Task: estimate the HSE result for the (11-20) surface of Al3As2Sb in P3m1 (10.3 Å film).
Answer: calculated band gap 1.24 eV

Task: estimate the GGA-PBEsol result for Zn substituting for B (site 2 of 4) in GaB4P5 in Cm (1 in 12).
Answer: unit-cell parameter a 11.14 Å, unit-cell edge length b 3.303 Å, unit cell dimension c 8.301 Å, mean distance between the dopant and its 4 nearest neighbours 2.220 Å and relative change in volume per atom 3.255 %

Q: What does HSE06@PBE give for a freestanding sheet of 3R-InSe (2 layers)?
A: The calculated band gap is 1.61 eV.
In the lab, InSe (R3m) shows a band gap of 1.48 eV (nanostructure, 5 layers, 300 K, Photoluminescence).

Task: estimate the GGA-PBE result for MnP-type NiSi(001) surface (8.4 Å film).
Answer: E_surf 1.89 J/m²

Task: estimate the r²SCAN result for LiPd2Sn in #225.
Answer: unit-cell parameter a 6.297 Å, density 9.006 g/cm³, average distance from each atom to its closest neighbor 2.727 Å and minimum distance between any two atoms 2.727 Å
Experimentally, it has a = 6.264 Å (diffraction).

Q: What does DFT-LDA give for the (11-20) surface of AuCuSn2 in P312 (7.3 Å film)?
A: The DOS within ~0.2 eV of EF is 0.529 states/eV per atom.

Task: estimate the GGA-PBEsol result for neutral v_Co in epsilon-CoSi (32-atom cell, Co-rich).
Answer: formation energy E_f 1.64 eV

Q: What does PET-OMAD-S (machine-learned potential) give for Ga2AlPAs2 in #119 (remark: without LO-TO splitting)?
A: The highest Γ-point phonon frequency is 377 cm-1.

Task: estimate the optB88-vdW result for Ni3Cd2Sn2(001) surface in #12 (9.8 Å film).
Answer: calculated band gap 0.00 eV

Q: What does GGA-PBEsol give for AgCuAl in #156?
A: The DOS within ~0.2 eV of EF is 0.296 states/eV per atom, the average vF is 9.294 10⁵ m/s, the Hill shear modulus is 38.76 GPa, the E_VRH is 105.0 GPa, the stiffness matrix element C11 is 173.5 GPa and the stiffness matrix element C12 is 99.39 GPa.

Task: estimate the GGA-PBE result for a neutral Cd vacancy in CdZnS2 in R3m (28-atom cell) (remark: doubtful).
Answer: total spin magnetic moment of the cell 0.497 μ_B and highest spin moment of any atom 0.062 μ_B

Task: estimate the MS2 result for neutral v_Ti in Ti2GaAs3 in #187 (24-atom cell).
Answer: DOS within ~0.4 eV of EF 0.481 states/eV per atom